Simulation summary

Task: estimate the WC result for L12 TiZn3.
Answer: density of states within about 0.2 eV of the Fermi level 0.757 states/eV per atom, mean Fermi velocity 3.684 10⁵ m/s, shear modulus (Hill average) 56.25 GPa, Young's modulus (Hill average) 146.3 GPa, elastic constant C11 155.9 GPa and elastic constant C12 105.7 GPa

Q: What does SCAN give for hexagonal TiCu [P-6m2]?
A: The density of states within about 0.2 eV of the Fermi level is 1.086 states/eV per atom and the mean Fermi velocity is 2.883 10⁵ m/s.

Q: What does SCAN give for tetragonal Sm2TiAlO6 [P4/mmm]?
A: The density of states within about 0.2 eV of the Fermi level is 0.859 states/eV per atom, the spin polarisation near the Fermi level is 98.10 % and the largest spin moment on one atom is 5.296 μB.

Experimentally, CrSb (P63/mmc) has an ordered moment of 2.48 μB (for Cr, give or take 0.13, at 1.5 K, by neutron diffraction, on a single crystal).
Task: estimate the GGA-PBEsol result for NiAs-type CrSb [P63/mmc] (spins ferromagnetic).
Answer: density of states within about 0.2 eV of the Fermi level 0.590 states/eV per atom, mean Fermi velocity 4.400 10⁵ m/s, spin polarisation near the Fermi level 22.38 %, largest spin moment on one atom 2.618 μB, Drude plasma energy (mean over directions) 4.299 eV and Drude plasma energy (in the basal plane) 4.296 eV

Task: estimate the rVV10 result for hexagonal GaBSb2 [P-6m2] (remark: doubtful).
Answer: density of states within about 0.2 eV of the Fermi level 0.235 states/eV per atom

Task: estimate the rev-vdW-DF2 result for tetragonal Sr2NbTiO6 [P4/mmm].
Answer: density of states within about 0.2 eV of the Fermi level 0.192 states/eV per atom

Task: estimate the LDA result for CuCd4P3 [P-6m2] (at 1 GPa).
Answer: density of states within about 0.2 eV of the Fermi level 0.317 states/eV per atom

Q: What does revTPSS give for Ti3PtSi4 [Pm] (+2% biaxial strain in the (001) plane)?
A: The density of states within about 0.2 eV of the Fermi level is 0.660 states/eV per atom.